Compound & Space group & Case & Theory & Average volume per atom [A^3/atom] & measured \\
\hline
CuP & Cmcm, No. 63 & - & mBEEF & 14.8 & - \\
SiSeO & I2$_1$2$_1$2$_1$, No. 24 & - & r²SCAN & 20.7 & - \\
MgPb3SnSe5 & R3m & - & PET-OMAD-S (machine-learned potential) & 26.4 & - \\
MgCdZn$_2$Se$_3$S & Cm, No. 8 & - & HSE06 & 24.4 & - \\
TiNiGa & P$\bar{6}$2m, No. 189 & +0.5% biaxial strain parallel to (10$\bar{1}$0) & r²SCAN & 13.7 & unstrained TiNiGa (P-62m): volume = 14.08 Å³/atom (diffraction) \\
Pt$_2$AgAu & P2/m, No. 10 & -1% biaxial strain parallel to (001) & PBEsol & 15.6 & - \\
ruthenium monosilicide (RuSi) & Pnma, No. 62 & - & HISS & 13.1 & - \\
YHfInAl & P4mm, No. 99 & - & MS-B86bl & 22.1 & - \\
RbLiTiF$_6$ & P312, No. 149 & - & LAK & 15.6 & - \\
LaYPtPd & Amm2, No. 38 & - & PET-MAD-S 1.6 (machine-learned potential) & 23.7 & - \\
Na$_2$Ga$_2$OSe$_3$ & C2, No. 5 & +0.5% [010] uniaxial strain & PBEsol & 22.1 & - \\
Sc$_4$S & R$\bar{3}$m, No. 166 & at a pressure of 0.5 GPa & MS1 & 23.0 & - \\
W2NbSb & P42/mmc & - & PET-MAD-S 1.6 (machine-learned potential) & 17.1 & - \\
TiOs$_2$Ge & Fm$\bar{3}$m, No. 225 & - & PBEsol & 13.9 & - \\
CdInSbS & R3m, No. 160 & - & r²SCAN & 30.5 & - \\
RuCu$_2$Al$_3$ & P$\bar{3}$m1, No. 164 & - & rev-vdW-DF2 & 13.2 & - \\
GeSSe & P2$_1$/c, No. 14 & - & PET-OMAD-S+D3(BJ) (machine-learned potential) & 23.0 & - \\
B5N3PAs & Imm2 & at 2 GPa & GFN1-xTB (tight binding) & 8.3 & - \\
Cd$_2$Hg$_2$SeS$_2$Te & Pm, No. 6 & - & PBEsol & 28.0 & - \\
Ta$_5$V & Cmmm, No. 65 & - & PBEsol & 16.9 & - \\
BaHfV$_2$O$_8$ & P$\bar{3}$m1, No. 164 & - & r²SCAN & 16.6 & - \\
CuPdAs & F$\bar{4}$3m, No. 216 & - & r²SCAN+rVV10 & 15.9 & - \\
Hf$_2$AgIn & P4/mmm, No. 123 & - & HSE06 & 20.5 & - \\
ScZnGaO$_4$ & Imma, No. 74 & - & PET-OMat-S (machine-learned potential) & 11.6 & - \\